Calculated properties

When rubidium hexachlorostannate (Rb2SnCl6) (R-3, #148) is calculated with DFT-r2SCAN, the cell volume per atom is 29.3 Å3/atom. As measured, Rb2SnCl6 (Fm-3m) has a volume of 28.94 Å³/atom (diffraction).